{"compound": "orthorhombic SiSe2", "space_group": "Ibam", "method": "r2SCAN+D3(BJ)", "density ρ [g/cc]": 3.683, "average nearest-neighbor distance [Å]": 2.281, "lattice parameter a [Å]": 5.941, "length of lattice vector c [Å]": 5.839, "mean distance d_avg of the 2 nearest atoms from the Se site [Å]": 2.281, "expt.": "density = 3.65 g/cm³, a = 5.76, b = 6.03, c = 9.76 Å (diffraction, on the paper's own axes)"}